Computed values

HfO6PbSrTi (No. 82) / HSEsol / calculated energy band gap: 3.80 eV
chalcopyrite cadmium silicon arsenide, (110) facet, 8.5 Å thick film / r2SCAN / calculated energy band gap: 1.01 eV; vs experiment: bulk CdSiAs2 (I-42d): band gap 1.55 eV
boron nitride, (10-10) film, t ≈ 9 Å, outermost B atoms replaced with In / BLYP (remark: doubtful: the gap is so narrow that the bands may be crossed or inverted) / calculated energy band gap: 0.04 eV
Ge3Si (P63mc), (10-10) surface, 13.9 Å film, hydrogen-capped / HSE06@PBE / calculated energy band gap: 1.22 eV
Si3Ge (P-4m2) / PBE / calculated energy band gap: 0.38 eV
Br4Nb2S3Se (No. 8), sheet, 3-layer stack / PBE+D3(BJ) / calculated energy band gap: 1.17 eV
nickel tungstate (No. 13), (001) facet, 4.9 Å thick film / PBEsol / calculated energy band gap: 0.47 eV; vs experiment: NiWO4 (P2/c): optical gap 3.0 eV (from a Tauc plot that assumes an indirect gap, at room temperature, by optical absorption, on a platelet of compacted powder)
GeS6SrTe (No. 149), (11-20) facet, 6.3 Å thick film / HSEsol (remark: doubtful: the cells may differ in a second way, such as a distortion that only some of them made, so their differences needn't come from the stated change) / calculated energy band gap: 2.65 eV
C3Ta2Zr (No. 11) / PBEsol / calculated energy band gap: 0.00 eV
Ge2IrNiPd2 (No. 115), (001) facet, 19.1 Å thick film / PBE / calculated energy band gap: 0.00 eV
platinum(II) sulfide (No. 131) / HSE06@PBE / calculated energy band gap: 1.58 eV; vs experiment: band gap 0.64 eV (thermal gap)
portlandite (CaH2O2) / GLLB-SC / calculated energy band gap: 8.32 eV
CoHfNiSi2 (No. 119), (100) facet, 5.5 Å thick film / PBE / calculated energy band gap: 0.00 eV
As3In4P (No. 25) / PW91 / calculated energy band gap: 0.00 eV
AlAs2In4P3 (No. 1) / HSE06@PBE / calculated energy band gap: 1.05 eV
CNNaO (No. 160) / HSE06@PBE / calculated energy band gap: 6.02 eV
CLi4SrTe (No. 160), (11-20) facet, 4.3 Å thick film / LDA (remark: doubtful: the cells may differ in a second way, such as a distortion that only some of them made, so their differences needn't come from the stated change) / calculated energy band gap: 0.56 eV
In2SSe2 (No. 8), sheet, 1-layer / LDA / calculated energy band gap: 0.87 eV
Ge4Si3Sn (No. 215) / HSE06 / calculated energy band gap: 0.80 eV
Pb3Sn2Se2Te3 (Imm2), (010) surface, 12.5 Å film / HSE06 / calculated energy band gap: 0.87 eV
demicheleite-(I) (bismuth sulfoiodide) (No. 62), (010) facet, 6.2 Å thick film / PBE+D3 / calculated energy band gap: 1.48 eV; vs experiment: bulk BiSI (Pnma): optical gap 1.58 eV (light polarised E perpendicular to c)
BiLi2NbO6 (No. 148), (11-20) facet, 10.4 Å thick film / HSE06@PBE / calculated energy band gap: 2.39 eV
cesium tin bromide (No. 166) / r2SCAN / calculated energy band gap: 0.63 eV
α-cristobalite silica (No. 92), (001) facet, 7.1 Å thick film / WC / calculated energy band gap: 3.92 eV; vs experiment: bulk SiO2 (phase not stated): band gap 9.0 eV (300 K)
ClIRb2 (No. 123) / revPBE+D3(BJ) / calculated energy band gap: 3.70 eV
β-potassium bismuth sulfide / PBEsol+D3(BJ) / calculated energy band gap: 1.48 eV; vs experiment: band gap 1.55 eV (powder, diffuse reflectance)
normal spinel magnesium orthostannate / HSE06 / calculated energy band gap: 3.75 eV
Mg4O5Zn (No. 12), (100) facet, 17.2 Å thick film / r2SCAN / calculated energy band gap: 0.61 eV
Ag2LaMg (No. 225), (110) facet, 10.1 Å thick film / r2SCAN+D4 / calculated energy band gap: 0.00 eV
CdSe, (110) film, about 9 Å thick, with S for the outermost Se / r2SCAN / calculated energy band gap: 1.79 eV
GeMoSi (No. 107), (110) facet, 11.6 Å thick film / LDA / calculated energy band gap: 0.00 eV
Zn2HfSnO6 (P21/c), (010) surface, 5.4 Å film / PBEsol / calculated energy band gap: 1.67 eV